DFT results

In2CdGeO6 (P-6m2, #187), P = 7.5 GPa by MACE-MPA-0 (machine-learned potential) => average volume per atom 12.8 A^3/atom
GeSi3 (Imm2) by GFN1-xTB (tight binding) => average volume per atom 22.6 A^3/atom
Zn2V6CSe (P4/mmm, #123) by DFT (PBEsol) => average volume per atom 14.8 A^3/atom
tin oxide (SnO2) (P6222, #180) by DFT-LDA => average volume per atom 21.7 A^3/atom [expt.: SnO2 (P42/mnm): volume 11.91 Å³/atom (diffraction)]
intermetallic RuCoNi (I4mm, #107) by PET-OMat-S (machine-learned potential) => average volume per atom 11.8 A^3/atom
Cs2PbCuBr6 (Fm-3m) by r2SCAN meta-GGA => average volume per atom 33.6 A^3/atom
LaAu (Cmcm), at 1 GPa by SevenNet-l3i5 (machine-learned potential) => average volume per atom 27.7 A^3/atom
zirconium molybdenum nitride (ZrMoN2) (P-6m2, #187), (10-10) plane strained biaxially by +1% by SevenNet-0 (machine-learned potential) => average volume per atom 10.9 A^3/atom
alpha-SnO, starting from the P4/nmm structure by PBE+D3(BJ) => average volume per atom 17.5 A^3/atom [expt.: volume 17.48 Å³/atom (diffraction)]
Ga2NAs (P3m1, #156) by PBE+D3 => average volume per atom 17.1 A^3/atom
TaSbO5 (I4mm), at 5 GPa by PET-OMAD-S (machine-learned potential) => average volume per atom 17.7 A^3/atom
Al3GaP2As2 (Pm, #6), (001) plane strained biaxially by -1% by GFN1-xTB (tight binding) => average volume per atom 21.5 A^3/atom